Calculated properties

r2SCAN gives GaN (space group P4$_{2}$/mnm, No. 136) (at 8 GPa) an average κ$_{L}$ at room temperature of 160.0 W m-1 K-1, a κ$_{lat}$ ⊥ c at room temperature of 143.4 W m-1 K-1, a lattice thermal conductivity in the c direction at room temperature of 193.3 W m-1 K-1 and an isotopically pure lattice thermal conductivity κ$_{pure}$ at room temperature, averaged over x, y and z of 175.2 W m-1 K-1. Experimentally, GaN (P63mc) has a thermal conductivity of 2 W/(cm K), or 200 W/(m K) (single crystal, 1e+18 carriers per cm³, in the basal plane, 298 K, n-type, laser flash) and a thermal conductivity of 2 W/(cm K) (single crystal, 1e+18 carriers per cm³, along c, 298 K, n-type, laser flash). Experimentally, GaN (wurtzite, P63mc) at ambient pressure has a thermal conductivity of 2.3 W/(cm K).
r2SCAN gives epsilon-Ti$_{2}$N (space group P4$_{2}$/mnm, No. 136) an a of 4.935 Å, a unit cell dimension c of 3.023 Å, a ρ$_{calc}$ of 4.950 g/cm^3, an avg. NN distance r$_{NN}$ of 2.071 Å and a mean Ti–neighbor distance (3 nearest neighbors) of 2.072 Å. Experimentally, it has a = 4.945, c = 3.034 Å (database) and a density of 4.913 g/cm³ (X-ray density).
r2SCAN gives Ba$_{2}$BeN$_{2}$ (space group I4/mmm, No. 139) (-0.75% axial strain in the [100] direction) a unit cell dimension c of 12.16 Å, a ρ$_{calc}$ of 5.083 g/cm^3, an avg. NN distance r$_{NN}$ of 2.010 Å, a shortest center-to-vertex distance in the N coordination polyhedron of 1.543 Å, a longest center-to-vertex distance in the N coordination polyhedron of 1.543 Å and a mean lateral strain ε$_{lat}$ of 0.166 %.
vdW-DF2 predicts that Ta$_{2}$Nb$_{4}$Mo$_{3}$W$_{3}$ (space group I4/mmm, No. 139) has a density of states within about 0.4 eV of the Fermi energy of 0.732 states/eV per atom.
rVV10 gives δ′-NbN (space group P6$_{3}$/mmc, No. 194) a volume of 11 Å^3/atom. Experiment gives it a volume of 10.55 Å³/atom (diffraction).
SOGGA11-X predicts that monoclinic CaGe$_{2}$O$_{5}$ ((001) plane strained biaxially by +2%) has a calculated E$_{g}$ of 6.5 eV.
PBEsol gives CdMgSSe (space group Pmn2$_{1}$, No. 31) a formation enthalpy of -0.9 eV atom⁻¹.
HSE06 gives Rb$_{4}$Al$_{3}$GaSi$_{2}$Ge$_{2}$ (space group Imm2, No. 44) a calculated E$_{g}$ of 0.6 eV.
MACE-MPA-0 (machine-learned potential) predicts that Na$_{2}$TiCrTe$_{4}$ (space group P2/m, No. 10) has a compression modulus of 32 GPa.
PBEsol gives Pb$_{2}$Hg$_{4}$Se$_{3}$S$_{3}$ (space group P1, No. 1) (biaxially strained by +3% in the (001) plane, cell otherwise fixed) a softest optical mode frequency at q = 0 (negative if unstable) of 17.54 1/cm, a one-third of the trace of the high-frequency dielectric tensor of 9.429 and a mean long-wavelength refractive index of 3.071.
MACE-MPA-0 (machine-learned potential) gives Ti$_{4}$AuAsC$_{2}$ (space group P-6m2, No. 187) a G$_{VRH}$ of 55.09 GPa, an isotropic Young's modulus in the Voigt–Reuss–Hill (VRH) scheme of 146.4 GPa, an elastic tensor component C$_{11}$ of 253.4 GPa, an elastic tensor component C$_{12}$ of 110.5 GPa, an elastic tensor component C$_{13}$ of 108.3 GPa and an elastic tensor component C$_{33}$ of 159.1 GPa.
SevenNet-l3i5 (machine-learned potential) gives BaPbF$_{6}$ (space group R-3, No. 148) a volume of 16 Å^3/atom. Experimentally, BaPbF6 (R-3m) has a volume of 15.08 Å³/atom (diffraction).
r2SCAN gives AgIn$_{2}$AsS$_{2}$ (space group I-4m2, No. 119) (at 1 GPa) a volume of 25 Å^3/atom.
OFR2 gives CrC$_{2}$ (space group P6/mmm, No. 191) (remark: not the ground state) a formation enthalpy of 0.9 eV atom⁻¹.
r2SCAN predicts that NaIrS$_{2}$ (space group R-3m, No. 166) has a m$_{e}$* of 0.39 m_e.
r2SCAN+rVV10 gives τ-MnAl (space group P4/mmm) (+1% uniaxial strain along [100], other dimensions held) a net magnetic moment μ of 1.3 μB per atom.